Calculated properties

crystal & space group & system & theory & remark & result & experiment \\
\hline
1T-ZrS2 & - & - & AMSET (on r²SCAN's bands) & - & μ_n (photodiode) 31.1 cm² V⁻¹ s⁻¹; hole drift mobility in the photodiode 28.3 cm² V⁻¹ s⁻¹ & - \\
SnIn2AuBa & I4mm, #107 & - & r²SCAN+rVV10 & - & G-modulus 23 GPa; E-modulus 60 GPa & - \\
ZnGeO3 ilmenite & - & - & HSE06 with spin-orbit coupling where it matters, at 300 K & - & conduction-band DOS effective mass from HSE06 0.27 m₀ & - \\
Nb3N2 & R-3c, #167 & - & rev-vdW-DF2 & - & cell volume per atom 12 Å^3/atom & - \\
Cu3TaTe4 & P-43m & gap: own, wavelength: 589, thickness: 500 & r²SCAN with independent particles and HSEsol's gap, at 589 nm & - & index of refraction at λ = 589 nm (if hν is below the direct bandgap) 3.564; optical birefringence at λ = 589 nm (provided ħω is below the direct bandgap) 0.000 & - \\
Zn2TiON2 & P63mc & (10-10) surface & r²SCAN & - & surface energy per unit area 1.5 J/m² & - \\
InZnAgS3 & Cm, #8 & temperature: 300, mass of: S, mass: 79.0 & Boltzmann equation in r²SCAN+rVV10, with S's mass set to 79 & - & wave-like tunneling fraction of the lattice thermal conductivity at room temperature from the Boltzmann transport equation in r2SCAN with the mass of one element altered 6.14 %; four-phonon contribution to the total scattering rate of heat-carrying phonons at room temperature with one element's mass modified (BTE, r2SCAN) 32.3 %; phonon mean free path at 50% cumulative lattice thermal conductivity at room temperature (BTE, r2SCAN, one element's mass changed) 20.4 nm; lattice thermal conductivity along the a axis at room temperature from the Boltzmann transport equation in r2SCAN with the atomic mass of one element changed 1.58 W/(m·K); phonon thermal conductivity along the b axis at room temperature from r²SCAN Boltzmann transport calculations with the mass of one atomic species modified 2.19 W/(m·K); κ_L along c at room temperature (r2SCAN BTE, mass of one atomic species changed) 1.37 W/(m·K) & - \\
(0 1 2) Cu5Ni7 surface & Pmm2, #25 & - & r²SCAN & - & surface energy per unit area 2.1 J/m² & - \\
Mn3Mg2O8 & P6_3mc, #186 & - & r²SCAN+U & without scattering by spins & BTE-calculated LTC along the a axis at room temperature using r2SCAN+U 23.71 W/(m·K); κ_lat,b (300 K, BTE, r²SCAN+U) 23.71 W/(m·K); κ_ph ∥ c (300 K, BTE, r2SCAN with Hubbard U) 10.44 W/(m·K); lattice thermal conductivity along the most conductive direction at room temperature (BTE, r2SCAN+U) 23.71 W/(m·K); orientation-averaged κ_ph at room temperature with all elements monoisotopic (Boltzmann transport, r2SCAN with a Hubbard U correction) 19.42 W/(m·K) & - \\
RuAsTe & P2_1/c, #14 & - & perturbation theory (r²SCAN) & - & high-frequency dielectric constant used as input to AMSET 17.9 & - \\
Ba3Ag3In & Cmcm & - & r²SCAN & - & crystallographic density D_x 6.11 g cm⁻³; formation energy ΔE_cp relative to the most competing phases 32 meV per atom; cohesive energy E_c 2.78 eV atom⁻¹; total DOS at the Fermi energy 0.70 per eV per atom & - \\
Ag2GeSeS2 & Cc, #9 & bands: hse06, direction: fastest, kelvin: 300, field: 100, length: 50 & ensemble Monte Carlo (on r²SCAN's valleys corrected by HSE06) & - & electron v_d,max 1.469 10⁷ cm/s; applied field needed to bring electrons to 90% of their highest drift velocity 19 kV/cm; electric field at peak electron drift velocity 28 kV/cm; relative decrease in electron velocity between the peak-velocity field and twice that field 25 %; v_drift (electrons, F = 100 kV/cm) 0.77 10⁷ cm/s; average electron energy at 100 kV/cm 0.560 eV & - \\
Ge3Te4 & R-3m, #166 & - & rev-vdW-DF2 & - & cell volume per atom 28 Å^3/atom & - \\
YLi4As2 & R-3m, #166 & - & PBEsol & - & cell volume per atom 16 Å^3/atom & - \\
lanarkite-type MoPb2O5 & - & - & DD-r²SCANH with spin-orbit coupling & - & DD-r²SCANH direct–fundamental gap difference E_g,dir − E_g 0.31 eV & - \\
CaAgPO4 & Cmcm & - & r²SCAN & - & E_f -2.4 eV atom⁻¹ & - \\
HfO2 & Pca2_1, #29 & - & DD-r²SCANH with spin-orbit coupling & - & computed band-gap energy 6.8 eV & HfO2 (phase not stated): band gap 5.8 eV (approximate) \\
beta-Mg2P2O7 & C2/m, #12 & - & r²SCAN & - & cell volume per atom 11 Å^3/atom & volume 10.69 Å³/atom (diffraction) \\
(0 0 1) Sn2BeMgP4 surface & I-4, #82 & - & r²SCAN+rVV10 & may be polar & surface energy per unit area 1.1 J/m² & - \\
C14 Laves phase KAu2 & P63/mmc & - & r²SCAN & - & G-modulus 25 GPa; E-modulus 66 GPa & - \\
(10-11) Chevrel-phase Mo3Se4 surface & - & - & r²SCAN & - & electron work function 5.3 eV & - \\
MoAg6Cl12 & R-3, #148 & - & r²SCAN & - & crystallographic density D_x 4.27 g cm⁻³; formation energy ΔE_cp relative to the most competing phases 6 meV per atom; cohesive energy E_c 2.76 eV atom⁻¹; total DOS at the Fermi energy 0.16 per eV per atom & - \\
SrGaBO3F2 & P-62c, #190 & temperature: 300 & Boltzmann equation in the hybrid HSE06 & - & mean relative phonon linewidth at room temperature (BTE, HSE06) 15.13 % & - \\
LaPdBi & F-43m & temperature: 300 & Boltzmann equation in the hybrid HSE06 & - & average κ_L at room temperature (HSE06, BTE) 3.44 W/(m·K); lattice contribution to the thermal conductivity at room temperature, minimized over direction (Boltzmann equation, HSE06 hybrid functional) 3.44 W/(m·K); HSE06 Boltzmann-transport lattice thermal conductivity anisotropy (highest/lowest direction) at room temperature 1.00; mean relative phonon linewidth at room temperature (BTE, HSE06) 1.00 %; fractional contribution of the wave-like channel to κ_ph at room temperature (BTE, HSE06 force constants) 1.00 % & - \\